Calculated properties

FeCeC$_{2}$ [Cc]
functional: r²SCAN
magnetic moment: 0.00 μB/atom

TaVSbTe6 [P-1]
functional: r²SCAN+rVV10
density: 6.88 g/cm³
energy above competing phases: 50 meV/atom
cohesive energy: 3.77 eV/atom
states at Fermi level: 0.18 per eV per atom

As$_{2}$TeS$_{2}$ [Cmc2$_{1}$]
functional: optB86b-vdW
calculated band gap: 1.11 eV

(001) Cr$_{2}$CdSeS$_{3}$ surface [Imm2]
functional: r²SCAN
surface energy: 0.77 J/m2

NiY$_{2}$SrO$_{5}$ [P2$_{1}$/c]
functional: r²SCAN+U
formation energy: -3.13 eV/atom

Be$_{2}$Zn$_{3}$SiP$_{2}$Se$_{4}$ [Cm]
functional: r²SCAN
volume: 19.7 Å³/atom

Rh$_{2}$ZnSiS$_{6}$ [P2$_{1}$/c]
functional: r²SCAN+rVV10
formation energy: -0.67 eV/atom

GaMn$_{2}$Zn$_{2}$BiTe$_{4}$ [R3m]
functional: r²SCAN+rVV10
bulk modulus: 46 GPa

NaReSiO6 [P-1]
functional: r²SCAN+rVV10
magnetic moment: 0.00 μB/atom

BiLi$_{5}$O [P4/mmm]
functional: r²SCAN
density: 3.57 g/cm³
energy above competing phases: 157 meV/atom
cohesive energy: 2.91 eV/atom
states at Fermi level: 0.01 per eV per atom

Ti5O8 [P1]
functional: r²SCAN+U
bulk modulus: 127 GPa

Rh$_{6}$CoFe$_{7}$ [P4/mmm]
functional: r²SCAN
volume: 13.1 Å³/atom

TaN [P$\bar{6}$m2]
functional: GGA-PBEsol
formation energy: -1.32 eV/atom
lab value: TaN (phase not stated): formation enthalpy = -252.3 kJ/mol, or -1.307 eV/atom (298 K)

Lu$_{2}$Sr$_{2}$O$_{5}$ [P2/c]
functional: r²SCAN
formation energy: -3.37 eV/atom

NiY$_{3}$BS$_{7}$ [P6$_{3}$]
functional: r²SCAN
magnetic moment: 0.00 μB/atom

(111) Hg$_{2}$AuRh$_{3}$Y$_{2}$ surface [Pmmm]
functional: r²SCAN+rVV10
work function: 3.94 eV

Ti$_{4}$CO$_{4}$ [P$\bar{3}$]
functional: r²SCAN+rVV10
density: 4.84 g/cm³
cohesive energy: 6.97 eV/atom
states at Fermi level: 0.31 per eV per atom

HfMnCu$_{2}$S$_{4}$ [C2/m]
functional: r²SCAN+rVV10
calculated band gap: 0.74 eV

MgV4O5 [C2/m]
functional: r²SCAN+U
shear modulus: 112 GPa
Young's modulus: 277 GPa

RuCu$_{2}$O$_{5}$ [P$\bar{1}$]
functional: r²SCAN
largest atomic moment: 1.12 μB
magnetisation: 0.01 T
size of the spin polarisation at Fermi level: 14 %

SmScS2 [R-3m]
functional: the Hubbard-I limit (on PBEsol, with multiplets scaled to measurement)
height of the empty 4f level above the Fermi level: 0.25 eV
valence of the lanthanide in the Hubbard-I limit: 3

Ca$_{3}$Tl$_{4}$O$_{9}$ [Cm]
functional: r²SCAN
bulk modulus: 116 GPa

FeLiP$_{2}$O$_{7}$ [P2$_{1}$/m]
functional: r²SCAN+U
calculated band gap: 2.98 eV
lab value: FeLiP2O7 (P21): optical gap = 2.58 eV (single crystal, absorption edge in optical transmission)

SnIn$_{3}$Nb [R$\bar{3}$m]
functional: r²SCAN+rVV10
bulk modulus: 73 GPa